Simulation summary

Task: estimate the r2SCAN meta-GGA result for In8P7N (P3m1, no. 156).
Answer: volume 24 Å³/atom

Q: What does MACE-MPA-0 (machine-learned potential) give for ZrTi5Co4Si6 (Amm2)?
A: The shear modulus (Hill average) is 86.30 GPa, the Young's modulus (Hill average) is 221.8 GPa, the highest zone-centre vibration of the computed cell is 461.0 cm⁻¹, the energy of mixing from Zr3Co2Si3 and Ti3Co2Si3 in the Cmcm structure is 6.382 meV/atom, the Poisson's ratio (Hill average) is 0.285 and the longitudinal speed of sound in a polycrystal is 7.242 km/s.

Q: What does DFT (PBEsol) give for a Pd_Sr⁰ center in SrPd4In (F-43m, no. 216) (24 atoms per supercell) (remark: doubtful)?
A: The density of states within about 0.4 eV of the Fermi level is 0.670 states/eV per atom.

Task: estimate the DFT-LDA result for a 2D sheet of GeTe (R-3m, no. 166) (2 monolayers).
Answer: ionization potential 4.4 eV

Task: estimate the r2SCAN meta-GGA result for a Ge_Si center in β-KSiH3 (1 out of 8).
Answer: substitution energy 0.0 eV

Task: estimate the HSE12s result for Mo3Ga4 (Immm, no. 71).
Answer: calculated band gap 0.0 eV

Task: estimate the vdW-DF-cx result for a V_Sb⁰ center in Rb5AgSb2 (R-3m, no. 166) (32-site supercell, all Δμ = 0 relative to the elemental phases) (remark: doubtful: it includes the strain energy of another functional's geometry).
Answer: formation energy 3.3 eV

Task: estimate the optB88-vdW result for a Mo_Se⁰ center (site 1 of 4) in TaMoS2Se2 (P3m1, no. 156) (36 atoms per supercell).
Answer: density of states within about 0.4 eV of the Fermi level 0.466 states/eV per atom

Q: What does r2SCAN meta-GGA give for Ba2CdAsBi (Cmc21, no. 36)?
A: The volume is 36 Å³/atom.

Q: What does MN15-L give for Mg9Si5 (P63/m, no. 176) (remark: doubtful: the average over energy may be far from the value at the Fermi level itself, and can even change the other way)?
A: The density of states within about 0.4 eV of the Fermi level is 0.037 states/eV per atom.

Task: estimate the HSE06 hybrid DFT result for the (110) surface of SnMoO4 (I41md) (4.7 Å film) (remark: not the ground state).
Answer: calculated smallest direct gap 3.885 eV and largest spin moment on one atom 0.000 μB

Q: What does r2SCAN meta-GGA give for a (010) film of Ba3In2Bi4 (about 7 Å thick (on the ordered crystal's own axes), with Ga for the outermost In)?
A: The ionization potential is 3.3 eV.

Q: What does r2SCAN meta-GGA give for an Al_Ga center (12-fold site) in YCu4Ga6 (P-6m2, no. 187) (1 out of 18)?
A: The density of states within about 0.4 eV of the Fermi level is 0.297 states/eV per atom.

Q: What does DFT (PBEsol) give for Fe3Pt (R-3m, no. 166)?
A: The density of states within about 0.4 eV of the Fermi level is 0.782 states/eV per atom, the spin polarisation near the Fermi level is -43.64 % and the largest spin moment on one atom is 2.771 μB.
In the lab, Fe3Pt (Pm-3m) shows an ordered moment of 2.7 μB (for Fe).

Q: What does HSE06 hybrid DFT give for Ti3MoCo2 (P4/mmm, no. 123)?
A: The volume is 14 Å³/atom.

Q: What does DFT (PBEsol) give for YAl5N6 (P2/m, no. 10)?
A: The mean distance from Al to its 6 nearest neighbours is 2.083 Å.